First-principles data

Compound  Symmetry  Case  Theory  Remark  Result  expt.
Zr3Rh2In3  P-62m  (10-10) slab  r²SCAN  -  vacuum work function 4.2 eV  -
Cu2HfO4  I41/a  -  PET-OMat, harmonic, on a structure that the potential relaxed and DFT didn't  -  MLIP-predicted lowest ω_opt(Γ) (< 0 if imaginary) 125 cm⁻¹; highest Γ-point phonon frequency without LO-TO splitting (machine-learning potential) 623 cm⁻¹; minimum phonon frequency over cell-doubling q-points with a machine-learned interatomic potential (negative values denote imaginary frequencies) 74 cm⁻¹; largest imaginary phonon frequency from a machine-learning potential (given as negative, 0 if none) 0 cm⁻¹; maximum phonon frequency (machine-learning potential) 623 cm⁻¹; first moment of the normalised phonon DOS from a machine-learned potential 321 cm⁻¹  -
Sc2IrO6  P42/mnm  -  r²SCAN  -  average volume per atom 12 A^3/atom  -
dolomite CaMg(CO3)2  -  -  r²SCAN  -  total magnetic moment per atom 0.0 Bohr magnetons per atom  -
Ni3RuSb3  P21/c  -  r²SCAN+rVV10  -  formation energy per atom -0.2 eV atom⁻¹  -
Y2FeMoO6  R3  start: HSE06  spin-polarised G₀W₀@HSE06  -  separation between the conduction band edge and the lowest unoccupied d level in G₀W₀ starting from HSE06 0.00 eV  -
Sc2Te3  Immm  ISPIN = 1  r²SCAN+rVV10  -  calculated energy band gap 0.2 eV  -
Mn4Al2B4O12Te  I-42m  -  r²SCAN+U  -  bulk modulus B 144 GPa  -
Lu2RuO6  I4/mmm  -  r²SCAN  the magnetic order is undecided  total magnetic moment per atom 0.0 Bohr magnetons per atom  -
Cs2CuGaI6  Pm  -  r²SCAN+rVV10  -  average volume per atom 42 A^3/atom  -
La2Cu2O5  Pbam  -  r²SCAN linear response, Monte Carlo  -  antiferromagnetic ordering temperature T_N from linear-response exchange parameters 245 K  Néel temperature = 120 K (by NMR and muon spin relaxation)
ScPd2Al4  R-3m  -  GGA-PBEsol  -  total magnetic moment per atom 0.0 Bohr magnetons per atom  -
As2TeSeS  P21/c  -  optB86b-vdW  -  average volume per atom 26 A^3/atom  -
FeCo2Ni  Fm-3m  -  r²SCAN  -  shear modulus 86 GPa; E 225 GPa  -
NaSr2LaFe2Os2O12  P4/mmm  -  r²SCAN+U  -  bulk modulus B 185 GPa  -
Nb2MoO6  P42/n  -  r²SCAN  -  formation energy per atom -2.6 eV atom⁻¹  -